Simulation summary

wurtzite InP (P6_3mc, hexagonal), at 3 GPa / MACE-MPA-0 (machine-learned potential) / volume 25.6 Å3/atom; vs measured: InP (F-43m) at ambient pressure: volume 25.41 Å³/atom (diffraction)
β-O7V2Zn2 (C2/m, monoclinic), at 3 GPa / PBE / volume 12.3 Å3/atom; vs measured: O7V2Zn2 (C2/m) at ambient pressure: volume 12.71 Å³/atom (diffraction)
cubic BaO6SSi (F-43m, cubic) / PBE / volume 10.9 Å3/atom
monoclinic Ag3In3Li2 (Cm, monoclinic), +1.5% biaxial strain in the (001) plane / PBE+D3(BJ) / volume 18.6 Å3/atom
Hf4MoTa5Si6 (P3) / PET-OMAD-S (machine-learned potential) / volume 16.4 Å3/atom
monoclinic Al3Cu3InO12Sc2 (Cm, monoclinic) / SevenNet-0 (machine-learned potential) / volume 11.2 Å3/atom
orthorhombic SeTe2Zn3 (Cmc2_1, orthorhombic), +3% biaxial strain in the (001) plane / PBE / volume 28.5 Å3/atom
tetragonal GeO8Sn3 (I-42m, tetragonal) / PBEsol / volume 10.9 Å3/atom
hexagonal C12InLi (P6/mmm, hexagonal) / PBEsol / volume 11.3 Å3/atom
rhombohedral AsBrMg2 (R-3m, rhombohedral) / PBE / volume 23.3 Å3/atom
A15 Cr3Ge / PET-OMat-S (machine-learned potential) / volume 12.0 Å3/atom
GaSbSeTe2 (Imm2), +1.5% uniaxial strain along [001] / PBEsol / volume 26.7 Å3/atom